Simulation summary

LDA predicts that tetragonal Cu9NiPt2 in P4/mmm (ε_biax = -2% in the (110) plane) (remark: doubtful) has a density of states within about 0.4 eV of the Fermi energy of 0.438 states/eV per atom. rev-vdW-DF2 gives PbCr2SiO6 in P4mm (on the lattice of PbCr2GeO6) a magnetization M of 0.4 μB/atom. LAK predicts that rhombohedral Mg2S5Zn3 in R3m has a calculated bandgap energy of 3.3 eV. r2SCAN gives orthorhombic As2NbTa in Imm2 (ε_biax = +1% in the (001) plane) an E(ε) − E(0) of 3.570 meV/atom and an average in-plane normal stress (+ tensile, − compressive) of 3.339 GPa. In the lab, unstrained TlCl (Pm-3m) shows a band gap of 3.2 eV (single crystal, luminescence excitation spectra). GLLB-SC gives orthorhombic TlCl (thallium(I) chloride) in Cmcm (ε_biax = +1% in the (100) plane, all other strains zero) a calculated bandgap energy of 4.1 eV. PBEsol predicts that orthorhombic Ag3Cu3SbSn in Pmm2 has a calculated bandgap energy of 0.0 eV. Experimentally, Al0.5In0.5N (alloy, wurtzite, P63mc) has an optical gap of 2.56 eV (film, sputtered on sapphire, degenerate n-type 10^20-10^21 cm-3, Burstein-Moss shifted). LDA gives tetragonal AlInN2 in I-42d a calculated minimum direct band gap of 1.447 eV. r2SCAN predicts that tetragonal CeIn5Rh in P4/mmm has a magnetization M of 0.1 μB/atom. PBE gives VAg3 in Pm-3m (-1% uniaxial strain along [111]) a density of states within about 0.2 eV of the Fermi energy of 0.688 states/eV per atom, a ⟨vF⟩ of 3.336 10⁵ m/s, an electron spin polarization in an energy window around EF of 37.82 %, a largest single-site spin moment (m_max) of 2.755 μ_B, an E(ε) − E(0) of 0.614 meV/atom and a uniaxial stress (tension positive) of -1.187 GPa. PBEsol gives InSc3O6 in Cm (on the lattice of InGa3O6) a mean NN distance of 1.956 angstrom and a mean first-shell distance ⟨R⟩ for the Sc site of 1.993 angstrom. GFN1-xTB (tight binding) gives NbTi3O8 in C2/m (-2.4% biaxial strain in the (001) plane) a calculated bandgap energy of 0.0 eV. PBE+D3(BJ) predicts that hexagonal CsCdBr3 (cesium cadmium bromide) in P6_3/mmc (uniaxial strain ∥ [11-20]: +1%) has an E(ε) − E(0) of 0.281 meV/atom and a uniaxial stress (tension positive) of 0.256 GPa. PBEsol predicts that monoclinic La2MnO6Sn in C2/m has a magnetization M of 0.5 μB/atom. PBEsol predicts that tetragonal AgB2CoEr in I-4m2 has a lattice constant a of 3.656 angstrom, a c lattice constant of 9.075 angstrom, a ρ of 9.738 g/cm3 and a mean NN distance of 2.169 angstrom. PBEsol predicts that orthorhombic Ge6Nb5Ti5 in Amm2 (uniaxial strain ∥ [100]: +3.6%, transverse dimensions constant) has a density of states within about 0.4 eV of the Fermi energy of 0.760 states/eV per atom, an E(ε) − E(0) of 19.22 meV/atom and a uniaxial stress (tension positive) of 10.06 GPa. PBEsol predicts that B4AlNP4 in R3m has an electron band mass of 0.39 m0.